First-principles data

r2SCAN+rVV10 predicts that the (10-14) surface of α-LiAlO2 (R-3m) has a VBM depth below vacuum of 6.21 eV.
r²SCAN predicts that Al1 Ge2 Rb2 Sc1(001) surface (P-4m2, No. 115) has a VBM depth below vacuum of 1.51 eV.
r2SCAN+rVV10 predicts that the (0001) surface of portlandite (Ca(OH)2) has a VBM depth below vacuum of 5.11 eV.
r²SCAN predicts that double perovskite Nd2ZnTiO6(112) surface (remark: 4f levels left out) has a VBM depth below vacuum of 6.16 eV.
GGA-PBE predicts that cubic fluorite SnO2(311) surface has a VBM depth below vacuum of 7.71 eV. Experimentally, SnO2 (rutile, P42/mnm) has an ionisation energy of 8.5 eV.
r2SCAN+rVV10 predicts that Ba2 N1 P1 Zn1(110) surface (C2/m, No. 12) has a VBM depth below vacuum of 2.60 eV.
r2SCAN+rVV10 gives Ce2 N2 Te1(01-11) surface (P-3m1, No. 164) a VBM depth below vacuum of 4.49 eV.
r2SCAN+rVV10 gives Pb1 Sn1 Te2(110) surface (P4/nmm, No. 129) a VBM depth below vacuum of 4.47 eV.